DFT results

GGA-PBEsol gives Bi4HgZnRb4Cs4 (C2/m, monoclinic) a calculated Eg of 0.4 eV.
r²SCAN gives a tin-on-indium substitution (next to 4 In, 4 Mg and 4 Y) in In3YMg2 (C2/m, monoclinic) (1-in-18 replacement) a substitution energy E_sub of -0.1 eV.
r²SCAN predicts that NaHClBr (010) (Cm, monoclinic) (6.6 Å thick) has a CBM depth below vacuum of 1.5 eV.
r²SCAN+D3(BJ)+SOC predicts that a neutral zirconium antisite on the hafnium site in Zr6HfMg (P4/mmm, tetragonal) (supercell size: 32 atoms, reference: pure elements) has an energy of formation of 0.0 eV.
HISS gives Ga4InP4Sb (100) (Imm2, orthorhombic) (6.0 Å thick) a calculated lowest direct band-gap energy E_dir of 1.469 eV.
r²SCAN predicts that AlGaTi (001) (I41/amd, tetragonal) (6.0 Å thick) has an E_surf of 1.8 J m⁻².
PBEsol+SOC predicts that 2H delafossite silver aluminate has a calculated largest energy gap near the Fermi level of 1.490 eV and a calculated electronic gap between occupied and empty levels of 1.490 eV. Experiment gives AgAlO2 (Pna21) a band gap of 2.83 eV.
OFR2 gives an aluminum-on-rhodium substitution in L12 Rh3Nb (4.17% Al-doped) an average DOS within approximately ±0.4 eV of the Fermi level of 0.602 states/eV per atom.
r²SCAN gives a neutral missing oxygen atom (next to 1 Ir) in InIrSc2O8 (Cmmm, orthorhombic) (supercell size: 24 atoms, reference: pure elements) an energy of formation of 1.9 eV.
PBEsol+DMFT predicts that Ru2ZrBa3O9 (P63/mmc, hexagonal) has a largest long-lived d-shell local moment in the paramagnetic state of 0.978 Bohr magnetons and a maximum instantaneous local moment of a d shell of 1.681 Bohr magnetons.
HSE gives the neutral tellurium self-interstitial in ZnCd3STe3 (R3m, rhombohedral) (supercell size: 32 atoms, reference: pure elements) an energy of formation of 1.7 eV.
r²SCAN gives a neutral tellurium antisite on the platinum site in Pt3SeTe5 (P31m, trigonal) (27-atom simulation cell) an average DOS within approximately ±0.4 eV of the Fermi level of 0.382 states/eV per atom.